Calculated properties

monoclinic CoNi4Si10 (C2/m, no. 12)
functional: PBE
smallest interatomic separation: 2.315 angstrom

ZnCd3P8 (C222)
functional: PBEsol
mixing energy relative to CdP2 and ZnP2 in the I4122 structure: 3.528 meV/atom

trigonal NbMoS3Se (P3m1, no. 156), point defect Bi(Se), 1 out of 4
functional: PBE+D3(BJ)
cell length a: 3.210 angstrom
c-axis lattice parameter: 12.59 angstrom
doped-site bond distance d_avg, averaged over the 3 nearest neighbours: 3.041 angstrom
lattice volume change on a per-atom basis: 1.081 %

cubic ordered HgTe0.75Se0.25 (P-43m, no. 215)
functional: PBE+D4
highest zone-center phonon frequency of the computed cell: 151.7 cm-1
mixing energy relative to HgTe and HgSe in the F-43m structure: 7.435 meV/atom

orthorhombic LaScO3 (Pnma), neutral O vacancy (5-fold site), 40-atom cell
functional: PBEsol
calculated widest band gap in the vicinity of the Fermi level: 2.948 eV
calculated electronic gap between occupied and empty levels: 0.757 eV
lab value: undoped LaScO3 (Pnma): band gap = 6.0 eV (onset of optical conductivity)

TiNb3Li4 (Im-3m)
functional: PBEsol
bulk modulus K: 87 GPa

Te8Se (C2), (100) surface, 7.4 Å film
functional: PBEsol
surface energy per unit area: 0.20 J/m2

Ge2AsP (Cm)
functional: MACE-MPA-0+D3(BJ) (machine-learned potential)
lowest zone-centre optic mode frequency (negative when imaginary): 57.62 cm-1

ZrN (I4/mmm), C substituting for N, under -3% of biaxial strain in the (001) plane, 6.25% C
functional: PBE
mean density of states in a window of roughly ±0.4 eV centred on E_F: 0.303 states/eV per atom

orthorhombic SnO2 (Cmmm, no. 65), point defect Sb(Sn) (site 2 of 2), biaxial ε_∥ = +1% on (110), doping level 1/8
functional: PBEsol
calculated widest band gap in the vicinity of the Fermi level: 0.390 eV
calculated electronic gap between occupied and empty levels: 0.000 eV
lab value: undoped SnO2 (rutile, P42/mnm): band gap = 3.8 eV (powder, UV-vis-NIR diffuse reflectance)

monoclinic ordered Zr0.75Ti0.25Ga0.25Al0.75 (Pm, no. 6)
functional: PBE
mean bond length at the Ti site for 12-fold coordination: 2.922 angstrom
mean bond length at the Zr site for 12-fold coordination: 2.984 angstrom

Li5In4 (P-3m1), Cd substituting for In (next to 3 In and 11 Li), 1 in 16
functional: PBEsol
cell length a: 4.716 angstrom
c-axis lattice parameter: 8.736 angstrom
doped-site bond distance d_avg, averaged over the 14 nearest neighbours: 3.075 angstrom
lattice volume change on a per-atom basis: -0.279 %

Ga-I
functional: PBEsol
mean density of states in a window of roughly ±0.4 eV centred on E_F: 0.220 states/eV per atom

monoclinic ZrSnS4 (C2/m, no. 12), freestanding sheet, 1L nanosheet
functional: LAK
electron affinity: 6.17 eV

trigonal Hf2ZrS3Se3 (P3m1, no. 156)
functional: PBE+D3(BJ)
bulk modulus K: 38 GPa

monoclinic Ni3PdSi4 (Pm, no. 6)
functional: LDA
mean density of states in a window of roughly ±0.4 eV centred on E_F: 0.282 states/eV per atom